{"compound": "ordered InP₀.₂As₀.₈", "space_group": "Cm, No. 8", "method": "PET-OMat-S+D3(BJ) (machine-learned potential)", "compression modulus [GPa]": 56}
{"compound": "Rb2WF4Cl2", "space_group": "P4/mmm", "system": "on the lattice of K2WF4Cl2", "method": "PBE", "theoretical energy gap [eV]": 0.0}
{"compound": "CoB2GeO6", "space_group": "R-3", "method": "PBE+U", "formation energy per atom [eV/atom]": -2.3}
{"compound": "GaInNAs", "space_group": "R3m, No. 160", "system": "+1% uniaxial strain along [0001]", "method": "PBE", "unit-cell parameter a [Å]": 3.804, "lattice constant c [Å]": 18.95, "theoretical density [g/cc]": 5.735, "mean nearest-neighbour distance [Å]": 2.162, "shortest bond length from Ga to its first coordination sphere [Å]": 1.969, "longest Ga–neighbour distance in the first coordination sphere [Å]": 1.969}
{"compound": "ordered Mg₀.₄Zn₀.₆O", "space_group": "Cm, No. 8", "system": "+1.2% biaxial strain in the (001) plane", "method": "rigid-ion Morse (force field)", "mean atomic volume [Å^3/atom]": 12}
{"compound": "MoTaS₄", "space_group": "C2/m, No. 12", "system": "+3% uniaxial strain along [010], other dimensions held", "method": "PBE+D3(BJ)", "mean nearest-neighbour distance [Å]": 2.427, "shortest bond length from S to its first coordination sphere [Å]": 2.413, "longest S–neighbour distance in the first coordination sphere [Å]": 2.460}
{"compound": "CaSi₂", "space_group": "P4₁32, No. 213", "lab value": "CaSi2 (P-3m1): volume = 22.25 Å³/atom (diffraction)", "method": "r²SCAN", "mean atomic volume [Å^3/atom]": 21}
{"compound": "inverse spinel Ga₂MgO₄", "space_group": "Imma, No. 74", "system": "-0.8% uniaxial strain along [010]", "method": "r²SCAN", "longest Ga–neighbour distance in the first coordination sphere [Å]": 2.008, "average transverse strain [%]": 0.214}
{"compound": "face-centered cubic Rh", "lab value": "shear modulus = 153 GPa, Young's modulus = 379 GPa (fcc, 293 K), C11 = 413 GPa (fcc, 300 K), C12 = 194 GPa (single crystal)", "method": "rSCAN", "electronic DOS in a window of about ±0.2 eV centered on the Fermi energy [states/eV per atom]": 1.258, "mean Fermi speed [10⁵ m/s]": 6.336, "Hill shear modulus [GPa]": 163.0, "E_Hill [GPa]": 410.1, "C11 [GPa]": 445.7, "C12 [GPa]": 201.1}
{"compound": "InZn₃Co₄Sc₄", "space_group": "Amm2, No. 38", "method": "PBE", "formation energy per atom [eV/atom]": -0.3}
{"compound": "Pt₅Ca", "space_group": "P6/mmm, No. 191", "system": "+2% biaxial strain in the (11-20) plane", "method": "LDA", "electronic DOS in a window of about ±0.2 eV centered on the Fermi energy [states/eV per atom]": 0.612}
{"compound": "ZrPb₂GeO₆", "space_group": "Amm2, No. 38", "system": "-3.6% biaxial strain in the (100) plane, other dimensions held", "method": "PBEsol", "theoretical energy gap [eV]": 2.3}
{"compound": "MoAsI", "space_group": "R3m", "system": "+1% uniaxial strain along [1-100]", "method": "LDA", "mean atomic volume [Å^3/atom]": 21}
{"compound": "YNb", "space_group": "R-3m", "method": "PBEsol", "electronic DOS in a window of about ±0.2 eV centered on the Fermi energy [states/eV per atom]": 1.247, "mean Fermi speed [10⁵ m/s]": 4.536, "structural energy difference relative to the Cm form [meV/atom]": 185.7}
{"compound": "ZnMgNBr", "space_group": "R3m, No. 160", "system": "at 1.5 GPa", "method": "LDA", "effective mass of electrons [mₑ]": 0.15}
{"compound": "L12 TaCo3", "space_group": "Pm-3m", "method": "PBEsol", "electronic DOS in a window of about ±0.2 eV centered on the Fermi energy [states/eV per atom]": 1.030, "mean Fermi speed [10⁵ m/s]": 2.469}
{"compound": "ordered Cd₀.₅Zn₀.₅S₀.₅Se₀.₅", "space_group": "Pmm2, No. 25", "system": "+3.6% uniaxial strain along [010], other dimensions held", "method": "PBEsol", "mean nearest-neighbour distance [Å]": 2.449, "shortest bond length from Zn to its first coordination sphere [Å]": 2.374, "longest Zn–neighbour distance in the first coordination sphere [Å]": 2.487}
{"compound": "CuRh", "space_group": "P6̄m2, No. 187", "system": "+1% biaxial strain in the (0001) plane", "method": "PBEsol", "mean atomic volume [Å^3/atom]": 13}
{"compound": "MnSiSb₂", "space_group": "P3m1, No. 156", "system": "+3% biaxial strain in the (0001) plane, other dimensions held", "method": "LDA", "mean nearest-neighbour distance [Å]": 2.596, "shortest bond length from Mn to its first coordination sphere [Å]": 2.579, "longest Mn–neighbour distance in the first coordination sphere [Å]": 2.604}
{"compound": "ordered Ge₀.₅Si₀.₅O₂", "space_group": "Cmmm, No. 65", "system": "-1% uniaxial strain along [001]", "method": "PET-OMat-S (machine-learned potential)", "remark": "without LO-TO splitting", "highest-frequency Γ mode without LO–TO splitting [cm-1]": 843}
{"compound": "NbTiO₄", "space_group": "Cmmm, No. 65", "method": "PBEsol", "formation energy per atom [eV/atom]": -2.9}
{"compound": "InGaSe2", "system": "sheet, -1.6% uniaxial strain in its plane, at right angles to a shortest lattice vector", "method": "LDA", "remark": "doubtful", "E_vac − E_VBM [eV]": 6.1}
{"compound": "Ba2HfZrO6", "space_group": "R-3m", "system": "on the lattice of Pb2HfZrO6", "method": "PBE", "theoretical lowest direct band-gap energy E_dir [eV]": 3.191}
{"compound": "PbSnCe₂O₆", "space_group": "R3, No. 146", "system": "+3% biaxial strain in the (0001) plane, other dimensions held", "method": "PET-OMat-S (machine-learned potential)", "remark": "doubtful", "strain energy [meV/atom]": 19.07, "mean in-plane stress (negative in compression) [GPa]": 5.606}
{"compound": "ordered Ba₀.₅Ca₀.₅NbO₃", "space_group": "P4/mmm, No. 123", "method": "PBE", "formation energy per atom [eV/atom]": -2.8}
{"compound": "Lu₂La₂N₃F₃", "space_group": "Pm, No. 6", "method": "PBEsol", "effective mass of electrons [mₑ]": 0.73}
{"compound": "BaTiS3", "space_group": "R3m", "method": "SCAN", "effective mass of electrons [mₑ]": 0.57}
{"compound": "AlLaMgO₄", "space_group": "I4mm, No. 107", "method": "PBEsol", "formation energy per atom [eV/atom]": -2.6}
{"compound": "Al₄TiLa", "space_group": "P6/mmm, No. 191", "system": "+4.5% uniaxial strain along [11-20]", "method": "PET-MAD-S 1.6 (machine-learned potential)", "softest optical mode frequency at q = 0 (negative if unstable) [cm-1]": 110.3}
{"compound": "ScMgSe₂I", "space_group": "I4̄m2, No. 119", "system": "at 4.5 GPa", "method": "r²SCAN", "mean atomic volume [Å^3/atom]": 27}
{"compound": "ordered In₀.₅Ga₀.₅N", "space_group": "P3m1, No. 156", "system": "-0.5% uniaxial strain along [0001]", "method": "GFN1-xTB (tight binding)", "mean atomic volume [Å^3/atom]": 15}
{"compound": "ordered Mg₀.₅Cd₀.₅O", "space_group": "R3̄m, No. 166", "method": "r²SCAN", "formation energy per atom [eV/atom]": -2.1}